Simulation summary

Calculations on stibnite Sb2S3 in Pnma, No. 62 (-1% uniaxial strain parallel to [001]) with r2SCAN+D3(BJ) yield a volume per atom of 24.5 Å³/atom. Experimentally, unstrained Sb2S3 (Pnma) has a volume of 24.38 Å³/atom (293 K, diffraction).

With PET-OMat-S+D3(BJ) (machine-learned potential), we obtain for BAlAs2 in Pmm2, No. 25 (+1.5% (001) biaxial strain) a strain-induced change in total energy of 4.264 meV atom⁻¹ and a mean biaxial stress (tension positive) of 2.428 GPa.

Calculations on Sr2SiAl7 in P-4m2, No. 115 with DFT-PBEsol (remark: doubtful) yield a ρph(300 K) along c of 145.6 micro-ohm cm.

With rigid-ion Morse (force field), we obtain for n = 3 Ruddlesden–Popper Sr4Ti3O10 a volume per atom of 12.8 Å³/atom.